Calculated properties

tetragonal AgNaCl2 (space group P4/mmm)
functional: PET-OMAD-S (machine-learned potential)
bulk modulus: 42 GPa

cubic InP (space group F-43m), at 4 GPa
functional: GGA-PBEsol
bulk modulus: 85 GPa
expt.: InP (F-43m) at ambient pressure: bulk modulus 71 GPa (from measured elastic constants)

Ta2VNbC2 (space group P3m1)
functional: MACE-MPA-0 (machine-learned potential)
bulk modulus: 260 GPa

tetragonal Cu2AgPt (space group I-4m2)
functional: MACE-MPA-0 (machine-learned potential)
bulk modulus: 137 GPa